First-principles data

Ti [Fm-3m] was studied in DFT-r2SCAN, where its V/N equals 17.4 Å³ per atom. In the lab, Ti (P63/mmc) shows a volume of 17.64 Å³/atom (diffraction).